| Crystal | Symmetry | System | Functional | Result | expt. |
|---|---|---|---|---|---|
| ordered W0.5Mo0.5SSe | P3m1, no. 156 | -1% [11-20] uniaxial strain | GW (G₀W₀@PBEsol) | calculated band gap 1.14 eV | W0.5Mo0.5SSe (alloy, P63/mmc): optical gap = 1.74 eV (nanostructure, UV-Vis absorbance) |
| LiBr | P63/mmc | -3% biaxial strain in the (10-10) plane, other dimensions held | PBE+SOC | calculated direct gap Eg,dir 5.073 eV | unstrained LiBr (NaCl structure, Fm-3m): band gap = 7.6 eV |